Ba5As2O2 in Ima2
functional: DFT-HSE06
calculated VBM–CBM gap: 1.74 eV

tetragonal ordered Mg₀.₅Zn₀.₅Se in No. 115
functional: G0W0 with spin-orbit coupling
calculated VBM–CBM gap: 3.46 eV

cubic CsK₂Sb, start: r²SCAN
functional: GW (G₀W₀@r²SCAN)
calculated VBM–CBM gap: 2.23 eV
measured: band gap = 1.0 eV

Ca2ZnN2 in I4/mmm
functional: DFT-r2SCAN
calculated VBM–CBM gap: 1.01 eV
measured: band gap = 1.6 eV (crystalline Ca2ZnN2, powder)

CaO3 in P-421m
functional: DFT-HSE06
calculated VBM–CBM gap: 4.95 eV

MgBe2Se3 in Cc
functional: DFT-HSE06
calculated VBM–CBM gap: 3.56 eV

rhombohedral F₆MnNi in No. 148
functional: DFT-HSE06
calculated VBM–CBM gap: 3.76 eV

tetragonal As₂BeGe in No. 122
functional: DFT-HSE06
calculated VBM–CBM gap: 1.28 eV

orthorhombic P₃Tc in No. 62
functional: DFT-HSE06
calculated VBM–CBM gap: 0.94 eV

triclinic CaNaO₉P₃ in No. 2
functional: r²SCAN+rVV10
calculated VBM–CBM gap: 6.33 eV

monoclinic BaF₅La in No. 15
functional: DFT-HSE06
calculated VBM–CBM gap: 9.27 eV

trigonal Mg₄Nb₂O₉ in No. 165
functional: G0W0 with spin-orbit coupling
calculated VBM–CBM gap: 6.07 eV

orthorhombic FeInSn in No. 70
functional: DFT-r2SCAN
calculated VBM–CBM gap: 0.00 eV

cubic antiperovskite BiNSr₃
functional: DFT-r2SCAN
calculated VBM–CBM gap: 0.60 eV
measured: band gap = 0.89 eV (powder, diffuse reflectance)

rhombohedral ordered ZnSe₀.₈S₀.₂ in No. 160
functional: DFT-HSE06
calculated VBM–CBM gap: 2.46 eV
measured: ZnSe0.8S0.2 (P63mc): band gap = 2.84 eV (nanostructure, UV-vis absorption edge)

tetragonal Fe₃LiNi₁₂ in No. 123
functional: DFT-r2SCAN
calculated VBM–CBM gap: 0.00 eV

monoclinic SSiTe in No. 12
functional: DFT-HSE06
calculated VBM–CBM gap: 2.15 eV

cubic Cu₆S₈TiW in No. 216
functional: HSE06 with spin-orbit coupling
calculated VBM–CBM gap: 2.06 eV

CuGa2AsS2 in I-4m2
functional: DFT-HSE06
calculated VBM–CBM gap: 1.17 eV

trigonal Ca₂ClH₃ in No. 164
functional: DFT-r2SCAN
calculated VBM–CBM gap: 2.05 eV

tetragonal Ca₂F₈Zr in No. 121
functional: DFT-HSE06
calculated VBM–CBM gap: 8.90 eV

chalcopyrite AgInTe₂
functional: G0W0 with spin-orbit coupling
calculated VBM–CBM gap: 0.81 eV
measured: band gap = 1.03 eV

orthorhombic GeSSe in No. 24
functional: DFT-HSE06
calculated VBM–CBM gap: 2.88 eV

ScAsTe in Pnma
functional: DFT-HSE06
calculated VBM–CBM gap: 0.50 eV

tetragonal O₆Sc₂Sr₃ in No. 139
functional: DFT-HSE06
calculated VBM–CBM gap: 4.04 eV

KMgAs in P4/nmm
functional: DFT-HSE06
calculated VBM–CBM gap: 1.94 eV

hexagonal CN in No. 194
functional: DFT-HSE06
calculated VBM–CBM gap: 3.03 eV

mitrofanovite Pt₃Te₄
functional: rev-vdW-DF2
calculated VBM–CBM gap: 0.00 eV
measured: band gap = 0 eV (trigonal layered mitrofanovite, metallic, no gap)

tetragonal ErPTi in No. 129
functional: DFT-r2SCAN
remark: 4f levels left out
calculated VBM–CBM gap: 0.00 eV

monoclinic BiInTe in No. 11
functional: DFT-HSE06
calculated VBM–CBM gap: 0.74 eV

orthorhombic Li₂NbO₃ in No. 71
functional: DFT-r2SCAN
calculated VBM–CBM gap: 0.00 eV

CaAl2O4 in P21/c
functional: DFT-HSE06
calculated VBM–CBM gap: 6.26 eV